Computed values

NRuV2 (R3m, #160), 99Ru Mössbauer parameters / r²SCAN / δ_IS (Ru, rel. to Ru metal) 0.01 mm/s / quadrupole coupling eQV_zz at the Ru site -0.42 mm/s / zz component of the Ru electric-field-gradient tensor in its principal axis system -5.40 ×10²¹ V/m² / ruthenium electric field gradient (EFG) asymmetry parameter 0.00
LiNbO3-type FeO3Sc / r2SCAN+U / maximum sphere-projected spin moment 3.91 μ_B / mean spin splitting ⟨ΔE_s⟩ of the filled bands (topmost 1 eV) 0.028 eV / average spin splitting in the lowest 1 eV of unoccupied states 0.014 eV / energy of the most stable non-altermagnetic spin configuration with respect to the most stable altermagnetic one 53 meV per magnetic atom [experimental value: ordered moment 3.71 μB (for Fe, 5 K, neutron powder diffraction)]
Ra2CaOsO6 (Fm-3m) / r²SCAN / optical dielectric constant (real part, 633 nm) 5.3 / ε″(633 nm) 0.52
Ag2PdSr8 (C2/m, #12) / r²SCAN / ΔH_f -0.21 eV/atom
Ti4WC4N (R-3m) / r²SCAN / absorptive part ε_2 of the interband dielectric function averaged from 800 to 2500 nm 29
As2Au2Cs3Na (Pm, #6) / r2SCAN+rVV10 / electron DOS mass m_de 0.52 mₑ / effective DOS N_c (T = 300 K) 9.5e+18 cm⁻³ / energy difference between the first and second conduction bands 0.50 eV / effective hole mass 2.5 mₑ / valence-band density-of-states effective mass 3.8 mₑ / effective density of states in the valence band at 300 K 1.9e+20 cm⁻³
Ba2PtIn (Amm2) / r²SCAN / absorption cross section per unit volume of a small sphere in water from 400 to 700 nm 24 μm²/μm³ / absorption cross section per unit volume of a small sphere in water from 700 to 1350 nm 8.6 μm²/μm³
Li3Ag5F8 (R-3m) / r²SCAN / conduction-band effective mass 0.60 mₑ